Simulation summary

Calculations on ordered LiCl₀.₇₅Br₀.₂₅ [Cmmm] with PET-OMAD-S (machine-learned potential) yield a bulk elastic modulus of 34 GPa.
With PET-OMat-S+D3(BJ) (machine-learned potential), we obtain for InSbSeTe₂ [R3m] a bulk elastic modulus of 33 GPa.
Calculations on zinc-blende hafnium monocarbide with PET-OMat-S (machine-learned potential) yield a bulk elastic modulus of 153 GPa. In experiments on HfC (Fm-3m), the bulk modulus is 242 GPa (room-temperature experiment of Brown et al. 1966).
Calculations on PbSi₅N₈ [Pm] with PET-OMAD-S (machine-learned potential) yield a bulk elastic modulus of 165 GPa.
Calculations on KBaSnNbO₆ [F-43m] with MACE-MPA-0 (machine-learned potential) yield a bulk elastic modulus of 138 GPa.
Calculations on α-PbO2-type germanium oxide with PET-OMat-S (machine-learned potential) yield a bulk elastic modulus of 214 GPa. Experiment gives it a bulk modulus of 256 GPa (powder, diamond-anvil X-ray diffraction).
With SevenNet-l3i5 (machine-learned potential), we obtain for CsBa₂PI₂ [P-6m2] a bulk elastic modulus of 18 GPa.
Calculations on PdNi3Ge4 [Pm] with SevenNet-0 (machine-learned potential) yield a bulk elastic modulus of 133 GPa.
Calculations on LuScN2 [C2/m] with PET-OMAD-S (machine-learned potential) yield a bulk elastic modulus of 185 GPa.
Calculations on CSi₂O₆ [C2] with DFT-PBE yield a bulk elastic modulus of 81 GPa.
With PET-OMat-S (machine-learned potential), we obtain for Ti₂TaWRu₄ [P4/mmm] a bulk elastic modulus of 232 GPa.
Calculations on cubic BAs [F-43m] with rVV10 yield a bulk elastic modulus of 127 GPa. In experiments on it, the bulk modulus is 148 GPa (zinc blende).
Calculations on half-Heusler titanium nickel stannide with SevenNet-0+D3(BJ) (machine-learned potential) yield a bulk elastic modulus of 127 GPa. In the lab, it shows a bulk modulus of 124.9 GPa.
With PBE+D3(BJ), we obtain for simple cubic Bi [Pm-3m] a bulk elastic modulus of 52 GPa. As measured, Bi (R-3m) has a bulk modulus of 31.5 GPa (298 K, isothermal).
Calculations on layered lithium cobaltate with revPBE yield a bulk elastic modulus of 141 GPa. Experimentally, LiCoO2 (R-3m) has a bulk modulus of 149 GPa (powder, high-pressure X-ray diffraction).
Calculations on Li₄Sr [P6₃/mmc] with PET-OMat-S (machine-learned potential) yield a bulk elastic modulus of 13 GPa.